C8H8Br2 (P21/c): calculated and measured properties

Volume: calculated: r2SCAN+rVV10 11.12 Å³/atom | expt.: 12.01 Å³/atom (297 K, diffraction); 11.60 Å³/atom (133 K, diffraction)